With GGA-PBEsol, we obtain for the (10-10) face of WZ AlAs (10.4 Å film) an electron affinity of 3.90 eV. Experimentally, AlAs (F-43m) has an electron affinity of 3.5 eV (approximate value).

Calculations on In3Ga2AlN6 (space group P3m1, No. 156) with r2SCAN+D3(BJ) yield a calculated widest gap near the Fermi level of 0.814 eV and a calculated gap between filled and empty levels of 0.814 eV.

Calculations on Pb5S3Se2 (space group C2/m) with HSE06@PBE yield a calculated widest gap near the Fermi level of 0.776 eV and a calculated gap between filled and empty levels of 0.776 eV.

With MACE-MPA-0 (machine-learned potential), we obtain for the (10-10) face of WZ InAs (11.3 Å film) a surface energy of 0.44 J/m². When InAs (F-43m) is measured, the surface energy is 0.43 J/m² (single crystal, (110) face, indentation).

With DFT-LDA, we obtain for the (001) face of CuAuSn (space group I4/mmm, No. 139) (19.2 Å film) (remark: doubtful) a density of states within about 0.2 eV of the Fermi level of 0.343 states/eV per atom.

With PW91, we obtain for an indium substitutional on germanium in ordered Sn0.25Ge0.25Si0.5O2 (space group Cmmm, No. 65) (1 in 4) (remark: doubtful: it includes the strain energy of another functional's geometry) a substitution energy of 1.96 eV.

With r2SCAN+rVV10, we obtain for neutral interstitial copper in Cr2F5 (space group C2/c, No. 15) (28-atom cell) a net spin moment of the cell of 29 μB and a largest spin moment on one atom of 3.063 μB.

With GGA-PBE, we obtain for the (11-20) face of ordered Mg0.5Zn0.5S0.5Se0.5 (space group P3m1, No. 156) (6.0 Å film) a mean distance to the nearest neighbour of 2.378 Å, a distance between the film's outermost nuclei of 4.533 Å and a shortest distance between two atoms of 2.284 Å.

Calculations on the (010) face of ZnGeN2 (space group P21/c, No. 14) (9.6 Å film) with DFT-LDA (remark: doubtful: it includes the strain energy of another functional's geometry) yield a surface energy of 1.55 J/m².

With GGA-PBEsol, we obtain for a neutral missing selenium atom (next to 3 Ti) in ordered Hf0.5Ti0.5Se2 (space group P-3m1, No. 164) (24-atom cell, from the pure elements) (remark: doubtful: it includes the strain energy of another functional's geometry) a formation energy of 2.46 eV.

With r2SCAN+D3(BJ), we obtain for SiH (space group P-3m1) a lattice constant a of 3.861 Å, a density of 1.515 g/cm³, a mean distance to the nearest neighbour of 1.488 Å and a mean spacing of the layers of 4.942 Å. Measurements on it find a = 3.83, c = 5.4 Å (diffraction).

Calculations on an atomically thin sheet of WSSe (space group R3m, No. 160) (1 layer) with PBE+D3(BJ) (remark: doubtful) yield an electron effective mass of 0.65 electron masses.